| compound | space group | system | experiment | method | remark | result |
|---|---|---|---|---|---|---|
| YScAlN3 | P2/c | at 10 GPa | - | PBEsol | - | lattice parameter a 7.641 angstrom; unit-cell parameter b 6.241 angstrom; unit-cell edge length c 5.441 angstrom; mass density 5.193 g/cm3; average distance from each atom to its closest neighbor 2.138 angstrom; shortest Al–neighbor distance in the first coordination shell 2.036 angstrom |
| B2NP | P-6m2 | at 1 GPa | - | PBE+D3(BJ) | - | computed energy band gap 0.4 eV |
| WVC2 | Pmm2 | -2.25% biaxial strain in the (100) plane, other dimensions held | - | PBE | - | average distance from each atom to its closest neighbor 2.125 angstrom; shortest W–neighbor distance in the first coordination shell 2.153 angstrom; maximum first-shell W–neighbour separation r_max 2.158 angstrom |
| WPtSe4 | P3m1 | on the lattice of WSnSe4 | - | r2SCAN+rVV10 | - | electronic density of states near the Fermi level (within about 0.2 eV) 0.200 states/eV per atom |
| Cd2TiMnO6 | P4/mmm | - | - | SevenNet-l3i5 (machine-learned potential) | - | lowest zone-center optical phonon frequency (negative if imaginary) -160.5 cm-1 |
| ordered InSe0.75S0.25 | - | nanosheet | - | PBEsol | doubtful | hole effective mass (harmonic mean over directions) 3.593 m_0 |
| ZrN (zirconium nitride) | P6_3/mmc | - | - | AM05 | doubtful | mean Fermi velocity ⟨vF⟩ 4.818 10⁵ m/s |
| ZrNi6Ge3Si3 | P-6m2 | - | - | r²SCAN | - | computed energy band gap 0.0 eV |
| Sc2AsPO8 | I-4m2 | - | - | PBEsol | doubtful | conduction-band effective mass 0.90 m_0 |
| Y2ScAlO6 | P-6m2 | at 9 GPa | - | MS2 | - | computed energy band gap 3.6 eV |
| NbBGe2 | P3m1 | - | - | PBEsol | - | lowest zone-center optical phonon frequency (negative if imaginary) 131.6 cm-1 |
| ZrNiSi2 | Pmn21 | +1.5% biaxial strain in the (100) plane | - | PBE | - | electronic density of states near the Fermi level (within about 0.2 eV) 0.294 states/eV per atom; total energy per atom referenced to zero strain 4.379 meV/atom; mean biaxial stress (tension positive) 3.081 GPa |
| anduoite (ruthenium diarsenide) | - | - | volume 16.61 Å³/atom (diffraction) | r²SCAN | - | atomic volume 17 A^3/atom |
| PbSrSn2O6 | P-6m2 | - | - | r²SCAN | - | atomic volume 15 A^3/atom |
| ordered Hf0.25Ti0.75Se2 | Cm | - | - | GFN1-xTB (tight binding) | - | lowest zone-center optical phonon frequency (negative if imaginary) -58.47 cm-1 |
| ordered Mg0.25Zn0.75O | Pm | - | - | LDA+U | - | atomic volume 11 A^3/atom |